DFT results

## C1 Cr1 N1 Ta1 (P3m1)
PBEsol results
average volume per atom: 9.6 Å³ per atom

## Ga1 Ge2 Sb1 Te5 (R3m)
LDA results
density of states within about 0.2 eV of the Fermi energy: 0.333 states/eV per atom

## wurtzite mercury(II) selenide (P6_3mc)
PBEsol results
frequency of the lowest Γ-point optical mode (negative values denote imaginary frequencies): 20.79 cm^-1

## Mg1 O2 Zn1 (R-3m), -2.4% biaxial strain in the (0001) plane
LDA results
average volume per atom: 9.1 Å³ per atom

## 15R-carborundum (R3m)
PBEsol results
average volume per atom: 10.3 Å³ per atom
experimental value: SiC (P3m1): volume 10.35 Å³/atom (diffraction)

## iron monoselenide, 2D form
PBE results
remark: doubtful
electron work function: 4.35 eV

## C5 Ge2 Nb1 Si6 (R3m)
PBEsol results
density of states within about 0.4 eV of the Fermi energy: 0.310 states/eV per atom

## BiSe3 (P4/mmm)
LDA results
enthalpy of formation: 0.16 eV/atom